| Compound | Symmetry | System | expt. | Functional | Remark | Result |
|---|---|---|---|---|---|---|
| V3Se4 | C2/m | no spin | - | DFT-PBE | - | density of states within about 0.4 eV of the Fermi energy 0.839 states/eV per atom |
| AgAu₄Sb | P-6m2, #187 | - | - | DFT-PBEsol | - | average volume per atom 18.5 Å³/atom |
| L10 FeNi | - | under 3 GPa pressure | FeNi (alloy, Fm-3m) at ambient pressure: ordered moment = 2.6 μB (for Fe, neutron diffuse scattering) | DFT-PBEsol | - | density of states within about 0.2 eV of the Fermi energy 0.635 states/eV per atom; average band velocity magnitude at E_F 4.555 10⁵ m/s; spin polarization P close to the Fermi level -27.71 %; maximum site-projected spin moment 2.504 Bohr magnetons |
| HfMnO₆Sr₂ | P4/mmm, #123 | -1% axial strain in the [001] direction | - | DFT-PBE | not the ground state; doubtful | density of states within about 0.2 eV of the Fermi energy 0.161 states/eV per atom; spin polarization P close to the Fermi level 73.23 % |
| AgTaO3 | Pm-3m | +3% biaxial strain in the (001) plane | - | GW (G0W0 from PBE) | - | calculated smallest direct gap 3.446 eV |
| Mn2PCl | Cm | +1.2% biaxial strain in the (001) plane | - | DFT-HSE06 | - | total magnetic moment per atom 0.00 μB/atom |
| hexagonal SnTi₃ | - | - | melting point = 1670 °C | DFT-PBEsol | - | density of states within about 0.2 eV of the Fermi energy 1.028 states/eV per atom; melting temperature 1798 K |
| CGePb₂ | R3m, #160 | - | - | PET-MAD-S 1.6 (machine-learned potential) | without LO-TO splitting | top zone-centre optical mode 453 1/cm |
| CdSeTeZn | Pm, #6 | +2% biaxial strain parallel to (001) | - | DFT-PBE | - | calculated smallest direct gap 0.536 eV |
| AlB3N3As | Pmm2 | - | - | r²SCAN+D3(BJ) | - | average volume per atom 11.9 Å³/atom |
| As2Se3 | C2/m | +2% uniaxial strain along [001] | - | PBE+D3(BJ) | - | longest As–neighbour distance in the first coordination sphere 2.788 Å; average strain perpendicular to the loading direction -0.408 % |
| AlB₃N₂P₂ | P-6m2, #187 | - | - | vdW-DF-cx | doubtful: it includes the strain energy of another functional's geometry | enthalpy of formation -0.10 eV/atom |
| CuO₂Sn | P4/nmm, #129 | - | - | PW91 | doubtful: it includes the strain energy of another functional's geometry | enthalpy of formation -0.85 eV/atom |
| Al₂Li₃O₆Ti | C2/m, #12 | - | - | PET-OMat-S (machine-learned potential) | - | isotropic shear modulus μ (Hill approximation) 72.83 GPa; Young's modulus (Voigt–Reuss–Hill average) 184.7 GPa; Voigt-Reuss-Hill Poisson ratio ν_VRH 0.268; longitudinal wave velocity of the polycrystalline aggregate 8.167 km/s; polycrystalline transverse sound velocity 4.597 km/s; Debye characteristic temperature from elastic data 738.1 K |
| CdCuS₂ | P-4m2, #115 | - | - | DFT (LDA) | - | average volume per atom 19.8 Å³/atom |
| GeN₄Si₂ | P2₁/m, #11 | +1.6% biaxial strain parallel to (001) | - | GFN1-xTB (tight binding) | - | average volume per atom 12.1 Å³/atom |